- rhombohedral cesium silver antimony iodide (Cs2AgSbI6) (R-3, #148): r²SCAN+rVV10 conduction-band density of states effective mass 0.51 mₑ, effective electron mass mn* in the direction of lowest mass 0.22 mₑ, heaviest principal electron mass 0.24 mₑ, vertical energy gap from the conduction band edge to the next band up 2.37 eV, density of states effective mass of holes mdh 0.97 mₑ, effective hole mass mh* along the direction of smallest mass 0.34 mₑ
- hexagonal TmZn5 (P6/mmm, #191): r²SCAN αV/3 at 300 K (r2SCAN, full QHA) 18.8 ×10⁻⁶ K⁻¹, r²SCAN fraction of the positive part of CTE(300 K) compensated by modes with γi < 0 0.0 %, Young's modulus × (r2SCAN average linear CTE at 300 K)² 42.9 J/(m³ K²)
- cubic BLi2Pt3 (P4_332, #212): r²SCAN ΔHf -0.61 eV per atom
- tetragonal InNa2Sn (P4/mmm, #123): r²SCAN+rVV10, for the best-conducting or the mean polarisation lowest plasmon energy ħω_p (highest-conductivity or averaged polarization) 11.01 eV
- spinel mercury chromite: r²SCAN+U conduction-band density of states effective mass 0.19 mₑ, smallest vertical gap to the next band up among states near the conduction band edge 1.88 eV, effective electron mass mn* in the direction of lowest mass 0.32 mₑ, heaviest principal electron mass 0.32 mₑ, vertical energy gap from the conduction band edge to the next band up 1.96 eV, density of states effective mass of holes mdh 16.74 mₑ
- perovskite-type rubidium niobate (Amm2, #38): HSE calculated smallest direct gap 4.47 eV
- tetragonal Cu2GaInS4 (I-4, #82): r²SCAN ρ_calc 4.60 g/cm³, energy relative to the most stable decomposition products 4 meV per atom, crystal binding energy relative to isolated atoms 3.77 eV per atom
- trigonal AlInO8W2 (P-3m1, #164): r²SCAN ΔHf -2.32 eV per atom
- Cs3(PF6)2Br (R-3c): r²SCAN+rVV10 net spin moment 0.00 μB per atom
- orthorhombic potassium uranate (K2UO4) (Pbam, #55): r²SCAN net spin moment 0.00 μB per atom
- rhombohedral Hg3O4S3 (R3m, #160): rev-vdW-DF2 cell volume per atom 22.9 A^3/atom
- cubic Br6STl2 (Fm-3m, #225): r²SCAN+rVV10 ρ_calc 5.84 g/cm³, energy relative to the most stable decomposition products 68 meV per atom, crystal binding energy relative to isolated atoms 2.30 eV per atom
- rhombohedral BO3Rh (R-3c, #167), temperature: 300: Boltzmann equation in r²SCAN Tr(κL)/3 (r2SCAN, T = 300 K) 62.9 W m⁻¹ K⁻¹, r2SCAN BTE phonon thermal conductivity κph in the direction of poorest heat conduction at 300 K 59.04 W m⁻¹ K⁻¹, lattice thermal conductivity anisotropy ratio κ_max/κ_min at 300 K (BTE, r2SCAN) 1.10, mean ratio of phonon line width to phonon frequency at 300 K (DFT-BTE, r2SCAN) 0.6 %, off-diagonal fraction κOD/κL at 300 K (BTE, r2SCAN) 0.0 %
- rhombohedral ordered Ba0.5Sr0.5O (R-3m, #166): r²SCAN+rVV10 cell volume per atom 18.9 A^3/atom
- orthorhombic manganese(II) titanate (MnTiO3) (Pnma, #62): r²SCAN+U ρ_calc 4.83 g/cm³, energy relative to the most stable decomposition products 51 meV per atom [experiment: MnTiO3 (pyrophanite, R-3): density = 4.54 g/cm³]
- FeNb3N3 (Pmma): r²SCAN ΔHf -0.81 eV per atom
- orthorhombic CaPdSr (Pnma, #62): GGA-PBE cell volume per atom 30.2 A^3/atom
- rhombohedral Cl2NOZr2 (R3m, #160): PBEsol, harmonic minimum PBEsol ω_opt at Γ (< 0 if imaginary) 107 cm⁻¹, PBEsol maximum zone-center phonon frequency without the nonanalytic term 580 cm⁻¹, lowest cell-doubling zone-boundary phonon frequency from PBEsol (imaginary frequencies given as negative) -200 cm⁻¹, GGA-PBEsol frequency of the leading phonon instability (negative, 0 if absent) -200 cm⁻¹, highest phonon frequency calculated with PBEsol 590 cm⁻¹
- orthorhombic ClGaTe (Pca2_1, #29): r²SCAN+D4 cell volume per atom 30.6 A^3/atom [experiment: ClGaTe (Pnnm): volume = 28.80 Å³/atom (diffraction)]
- tetragonal CuHS (P4/nmm, #129): r²SCAN+D4 ρ_calc 4.00 g/cm³
- LaTaSiO6 (P312): r²SCAN ρ_calc 6.49 g/cm³, energy relative to the most stable decomposition products 99 meV per atom, crystal binding energy relative to isolated atoms 6.99 eV per atom
- hexagonal Na5SnTe (P6_3/mmc, #194): r²SCAN net spin moment 0.00 μB per atom
- orthorhombic Br5K2NbO (Imm2, #44): r²SCAN+rVV10 cell volume per atom 29.5 A^3/atom
- hexagonal copper antimony ditelluride (CuSbTe2) (P6_3mc, #186): r²SCAN with spin-orbit coupling r²SCAN conduction-band-edge Rashba constant 2.35 eV Å, uniaxial spin fraction at the CB edge (r2SCAN) 50 %, r2SCAN overall share of conduction-band-edge spins along a single axis 50 %, valley splitting energy at the top of the valence band with the r2SCAN meta-GGA 0.000 meV
- spinel cadmium gallate: HSE calculated smallest direct gap 3.51 eV, ρ_calc 6.57 g/cm³, energy relative to the most stable decomposition products -5 meV per atom [experiment: band gap = 3.5 eV (powder, diffuse reflectance), density = 6.62 g/cm³ (spinel, X-ray density)]
- rhombohedral ordered PtTe0.5Se0.5 (R3m, #160): optB86b-vdW cell volume per atom 21.4 A^3/atom
- CdGeN2 (P41212): r²SCAN static dielectric constant 11.9
- corderoite (Cl2Hg3S2) (I2_13, #199): HSE net spin moment 0.00 μB per atom
- rhombohedral Hg11Sr3Te2 (R-3m, #166): r²SCAN+rVV10 net spin moment 0.00 μB per atom
- monoclinic B2Co2Nd (P2_1/c, #14): r²SCAN, quasi-harmonic to first order direction-averaged linear expansion coefficient αL(300 K) computed with the r2SCAN functional 6.4 ×10⁻⁶ K⁻¹, mean αL (r²SCAN, 300–1000 K) 7.7 ×10⁻⁶ K⁻¹, mode-averaged Grüneisen parameter at 300 K calculated with the r²SCAN functional 1.23, thermal pressure coefficient αK_T at 300 K calculated with r²SCAN 3.29 MPa/K
- tetragonal F4SrZn (I4_1/a, #88): HSE high-frequency dielectric constant 2.12, frequency of the lowest-lying optical mode 74 cm⁻¹, highest phonon frequency 498 cm⁻¹
- rhombohedral Br2Cd2S (R-3m, #166): HSE06+D3 calculated band gap Eg 2.94 eV